Compound; Symmetry; Case; measured; Method; Remark; Volume per atom [Å^3/atom]
tetragonal AlCuNiTi; #99; -; -; EAM (force field); doubtful: it relaxed to a cell whose proportions differ from the given one's by over 8%; 14.4
zincblende GaSb; #216; -; -; optB88-vdW; -; 30.5
rhombohedral LaNaTe2; #166; -; -; MACE-MPA-0+D3(BJ) (machine-learned potential); -; 33.0
EuIn2Al2; Imm2; -; -; PBEsol; -; 23.7
monoclinic S7SeTi2W2; #6; -; -; GFN1-xTB (tight binding); -; 17.0
monoclinic Eu2InPt2; #15; -; -; PBE+U; -; 25.0
InGaZnO4; R3m; -; -; PBEsol; -; 11.6
tetragonal Cl2MgNa4Te2; #139; -; -; SevenNet-l3i5 (machine-learned potential); -; 26.0
ZnSnPAs; Pmm2; -0.5% uniaxial strain along [010]; -; revPBE+D3(BJ); -; 23.3
InGaAl2N4; Pm; -; -; PBEsol; -; 11.9
trigonal AlN3ScY; #156; -; -; r²SCAN+D3(BJ); -; 11.3
WMo3; R-3m; -; -; PBE; -; 15.9
tetragonal NiRu5Ta2Ti2; #99; -; -; PBEsol; -; 14.3
SrCaCd4P4; C2/m; -; -; r2SCAN; -; 23.2
CuAl2-type NiZr2; -; -; volume = 18.32 Å³/atom (diffraction); PBE; -; 18.4
stannite-type Cu2MnS4Sn; -; +0.75% uniaxial strain along [100]; -; PBE; -; 20.7
monoclinic Ba2O5Sb2; #14; +1% biaxial strain in the (001) plane; -; CHGNet 0.3.0 (machine-learned potential); -; 19.5
orthorhombic Ge5Si7; #25; -; -; GFN1-xTB (tight binding); -; 22.9
Zr2Si; I4/mcm; -; volume = 19.39 Å³/atom (diffraction); PBEsol; -; 18.9
orthorhombic GeO8SiTi2; #71; +1.5% biaxial strain in the (001) plane; -; PBEsol; -; 9.8
tetragonal Si2Sn; #141; -; -; r²SCAN+D3(BJ); -; 19.5
rhombohedral HfSe4Zr; #166; -; -; PBEsol; -; 21.1
orthorhombic O3Sb2; #43; -; O3Sb2 (Fd-3m): volume = 17.10 Å³/atom (diffraction); r2SCAN; -; 22.2
NbP; P63/mmc; -; -; PET-MAD-S 1.6 (machine-learned potential); -; 15.9